MACE-MPA-0 (machine-learned potential) run on trigonal Zn3SeTe2 [P-3m1, No. 164] finished: c44 = 26.71 GPa
PBEsol run on bcc Sr finished: c44 = 15.20 GPa, Poisson's ratio (Hill) = 0.266; vs measured: Sr (fcc, Fm-3m): Poisson's ratio 0.28 (polycrystal)
PBEsol run on L12 Pt3Pb finished: c44 = 64.89 GPa, Poisson's ratio (Hill) = 0.382, longitudinal sound velocity vl (polycrystalline) = 3.763 km/s, transverse acoustic velocity vT in polycrystalline form = 1.646 km/s, θD from elastic constants = 216.2 K
PET-MAD-S 1.6+D3(BJ) (machine-learned potential) run on wurtzite AlAs finished: c44 = 31.72 GPa, Poisson's ratio (Hill) = 0.264, calculated Vickers hardness (empirical relation) = 6.027 GPa, longitudinal sound velocity vl (polycrystalline) = 5.772 km/s, transverse acoustic velocity vT in polycrystalline form = 3.266 km/s, θD from elastic constants = 382.4 K; vs measured: AlAs (F-43m): Poisson's ratio 0.27, microindentation hardness 4.8 GPa, longitudinal speed of sound 5.7 km/s (approximate, derived from GaAs/AlAs superlattice line frequencies with elastic model, along growth axis, Raman folded acoustic phonons); AlAs (sphalerite, F-43m): Debye temperature 417 K
PET-OMAD-S (machine-learned potential) run on trigonal Sn2SbAuS5 [P3m1, No. 156] finished: c44 = 6.53 GPa
MACE-MPA-0 (machine-learned potential) run on tetragonal SrMnIn2 [I4/mmm, No. 139] (remark: not the ground state) finished: c44 = 23.86 GPa, Poisson's ratio (Hill) = 0.273, longitudinal sound velocity vl (polycrystalline) = 3.073 km/s, transverse acoustic velocity vT in polycrystalline form = 1.716 km/s, θD from elastic constants = 190.2 K
PET-OMAD-S (machine-learned potential) run on Ge2SSe [R-3m] finished: c44 = 58.95 GPa, Poisson's ratio (Hill) = 0.274, longitudinal sound velocity vl (polycrystalline) = 4.626 km/s, transverse acoustic velocity vT in polycrystalline form = 2.582 km/s, θD from elastic constants = 314.0 K
PET-OMat-S (machine-learned potential) run on tetragonal NiSe [P42/mmc, No. 131] finished: c44 = 8.10 GPa, Poisson's ratio (Hill) = 0.404
MACE-MPA-0 (machine-learned potential) run on trigonal Cu2ZnSiO4 [P-3m1, No. 164] finished: c44 = 35.76 GPa
PBEsol run on chalcopyrite CuGaS2 finished: c44 = 50.47 GPa, Poisson's ratio (Hill) = 0.319, longitudinal sound velocity vl (polycrystalline) = 5.588 km/s, transverse acoustic velocity vT in polycrystalline form = 2.880 km/s, θD from elastic constants = 362.4 K; vs measured: Debye temperature 356 K (T to 0 K limit)
PBEsol run on PbCu2S2 [I4/mmm] finished: c44 = 22.21 GPa, Poisson's ratio (Hill) = 0.356, longitudinal sound velocity vl (polycrystalline) = 3.946 km/s, transverse acoustic velocity vT in polycrystalline form = 1.868 km/s, θD from elastic constants = 242.1 K
PBE+D3(BJ)-ATM+SOC run on cubic Mo [Im-3m, No. 229] finished: c44 = 109.8 GPa; vs measured: C44 110 GPa (bcc, single crystal, 298 K)
SevenNet-0 (machine-learned potential) run on CaMgPt3O8 [R3m] finished: c44 = 19.96 GPa, Poisson's ratio (Hill) = 0.373, longitudinal sound velocity vl (polycrystalline) = 4.578 km/s, transverse acoustic velocity vT in polycrystalline form = 2.063 km/s, θD from elastic constants = 294.8 K
LDA run on InGa2Sb3 [P63mc] finished: c44 = 22.58 GPa, Poisson's ratio (Hill) = 0.276, calculated Vickers hardness (empirical relation) = 4.069 GPa, longitudinal sound velocity vl (polycrystalline) = 3.889 km/s, transverse acoustic velocity vT in polycrystalline form = 2.163 km/s, θD from elastic constants = 231.4 K
PET-OMat-S (machine-learned potential) run on tetragonal FePtPd2Ni4 [P4mm, No. 99] finished: c44 = 104.5 GPa, Poisson's ratio (Hill) = 0.305, longitudinal sound velocity vl (polycrystalline) = 4.897 km/s, transverse acoustic velocity vT in polycrystalline form = 2.595 km/s, θD from elastic constants = 369.5 K
PET-OMat-S (machine-learned potential) run on hexagonal Nb4CrC2N3 [P-6m2, No. 187] finished: c44 = 192.7 GPa
PET-OMAD-S (machine-learned potential) run on trigonal Ga2Al3BAs6 [P3m1, No. 156] finished: c44 = 33.89 GPa, Poisson's ratio (Hill) = 0.277, calculated Vickers hardness (empirical relation) = 5.835 GPa, longitudinal sound velocity vl (polycrystalline) = 5.319 km/s, transverse acoustic velocity vT in polycrystalline form = 2.956 km/s, θD from elastic constants = 353.6 K
SevenNet-0 (machine-learned potential) run on trigonal Al3Sb2As [P3m1, No. 156] finished: c44 = 18.51 GPa, Poisson's ratio (Hill) = 0.328, calculated Vickers hardness (empirical relation) = 3.122 GPa, longitudinal sound velocity vl (polycrystalline) = 4.513 km/s, transverse acoustic velocity vT in polycrystalline form = 2.282 km/s, θD from elastic constants = 251.3 K
PBEsol run on Sn2SeTe [R-3m] finished: c44 = 50.53 GPa, Poisson's ratio (Hill) = 0.247, longitudinal sound velocity vl (polycrystalline) = 3.790 km/s, transverse acoustic velocity vT in polycrystalline form = 2.196 km/s, θD from elastic constants = 237.2 K
MACE-MPA-0 (machine-learned potential) run on tetragonal Sn2Si3Ge5 [I-4m2, No. 119] finished: c44 = 31.11 GPa, Poisson's ratio (Hill) = 0.314, calculated Vickers hardness (empirical relation) = 3.938 GPa, longitudinal sound velocity vl (polycrystalline) = 4.530 km/s, transverse acoustic velocity vT in polycrystalline form = 2.361 km/s, θD from elastic constants = 271.5 K
MACE-MPA-0 (machine-learned potential) run on hexagonal MgGeN2 [P-6m2, No. 187] finished: c44 = 125.6 GPa
PET-OMat-S (machine-learned potential) run on tetragonal HfSi5N8 [I-4, No. 82] finished: c44 = 133.2 GPa, Poisson's ratio (Hill) = 0.370
SevenNet-l3i5 (machine-learned potential) run on HfMoCSi [R3m] finished: c44 = 79.19 GPa, Poisson's ratio (Hill) = 0.333, longitudinal sound velocity vl (polycrystalline) = 5.530 km/s, transverse acoustic velocity vT in polycrystalline form = 2.768 km/s, θD from elastic constants = 380.3 K
MACE-MPA-0 (machine-learned potential) run on trigonal MnVP2 [P-3m1, No. 164] finished: c44 = 203.5 GPa, Poisson's ratio (Hill) = 0.235, longitudinal sound velocity vl (polycrystalline) = 7.236 km/s, transverse acoustic velocity vT in polycrystalline form = 4.258 km/s, θD from elastic constants = 602.2 K
PBE+D3(BJ) run on rhombohedral AgBiSbI [R3m, No. 160] (remark: doubtful) finished: c44 = 8.22 GPa, Poisson's ratio (Hill) = 0.361
PBE run on bct In finished: c44 = 9.47 GPa; vs measured: C44 6.52 GPa (tetragonal, single crystal)
SevenNet-0 (machine-learned potential) run on trigonal CoRhNiAl3 [P3m1, No. 156] finished: c44 = 34.65 GPa, Poisson's ratio (Hill) = 0.388, longitudinal sound velocity vl (polycrystalline) = 5.766 km/s, transverse acoustic velocity vT in polycrystalline form = 2.470 km/s, θD from elastic constants = 358.2 K
SevenNet-0 (machine-learned potential) run on rhombohedral Mg2ZrGeO6 [R3, No. 146] finished: c44 = 63.33 GPa, Poisson's ratio (Hill) = 0.284, longitudinal sound velocity vl (polycrystalline) = 7.063 km/s, transverse acoustic velocity vT in polycrystalline form = 3.878 km/s, θD from elastic constants = 578.5 K
PET-MAD-S 1.6 (machine-learned potential) run on NbMoN2 [P-3m1] finished: c44 = 149.7 GPa
GFN1-xTB (tight binding) run on SiSn [P-3m1] finished: c44 = 10.70 GPa
PBE run on tetragonal NbAs [I41md, No. 109], on the lattice of NbP (remark: doubtful) finished: c44 = 68.88 GPa, Poisson's ratio (Hill) = 0.338, longitudinal sound velocity vl (polycrystalline) = 6.481 km/s, transverse acoustic velocity vT in polycrystalline form = 3.204 km/s, θD from elastic constants = 424.8 K; vs measured: unstrained NbAs (Weyl semimetal phase, I41md): Debye temperature 450 K (single crystal, calorimetric, thermal relaxation calorimetry)
GFN1-xTB (tight binding) run on tetragonal Al4P2AsSb [P-42m, No. 111] finished: c44 = 23.94 GPa, Poisson's ratio (Hill) = 0.327, calculated Vickers hardness (empirical relation) = 3.575 GPa, longitudinal sound velocity vl (polycrystalline) = 5.190 km/s, transverse acoustic velocity vT in polycrystalline form = 2.629 km/s, θD from elastic constants = 312.1 K